Calculated properties

Within vdW-DF2, WGeSi [Cmmm] is found to have a calculated E_gap of 0.00 eV.

Within PW91, a (010)-oriented surface of RuPdGe2 [#31] (17.4 Å film) is found to have a calculated E_gap of 0.00 eV.

Within HSE, TiSi3O8 [#156] is found to have a calculated E_gap of 6.01 eV.

Measurements on Ga2PAs (alloy, F-43m) find a band gap of 2.0 eV (300 K). Within PBE+D3(BJ), Ga2PAs [#156] is found to have a calculated E_gap of 0.85 eV.

Within HSE06@PBE, scheelite-type HfGeO4 is found to have a calculated E_gap of 6.24 eV.

Ca3ZnF8 [#221] was studied in HSE06@PBE, where its calculated E_gap equals 7.44 eV.

Experiment gives bulk GeO2 (hexagonal, quartz type, P3121) a band gap of 6.6 eV. Within HSE06@PBE, a (0001)-oriented surface of alpha-quartz GeO2 [#152] (9.6 Å film) is found to have a calculated E_gap of 5.10 eV.

Within PBE+D3(BJ), a nanosheet of HfSnS4 [#10] (2 layers) is found to have a calculated E_gap of 0.27 eV.

The (11-20) surface of In2NAs [P3m1] (5.8 Å film) was studied in revPBE, where its calculated E_gap equals 0.47 eV.

Within RPBE, a (010)-oriented surface of CdZnF4 [#65] (14.0 Å film) is found to have a calculated E_gap of 2.88 eV.

In experiments on ZrO2 (phase not stated), the band gap is 5.8 eV (gate oxide). A (100)-oriented surface of polar orthorhombic ZrO2 (7.9 Å film) was studied in PBE0@PBE, where its calculated E_gap equals 6.24 eV.

Within DFT-LDA, a (11-20)-oriented surface of SrAgCuSi [#160] (4.2 Å film) is found to have a calculated E_gap of 0.00 eV.

Zr2TiSe6 [#12] was studied in DFT-LDA, where its calculated E_gap equals 0.00 eV.

Experimentally, GaInO3 (β-Ga2O3 type, C2/m) has a band gap of 3.3 eV (approximate). Within r²SCAN, GaInO3 [#146] is found to have a calculated E_gap of 2.30 eV.

Within HSE06@PBE, a (010)-oriented surface of Au2O3 [#43] (12.8 Å film) (remark: doubtful: the step to a band edge, which was taken from another method's bands, may not hold here) is found to have a calculated E_gap of 1.12 eV.

Experimentally, bulk SiO2 (amorphous) has a band gap of 8.9 eV (approximate). Within HSE06@PBE, a (100)-oriented surface of SiO2 [#33] (10.2 Å film) is found to have a calculated E_gap of 4.24 eV.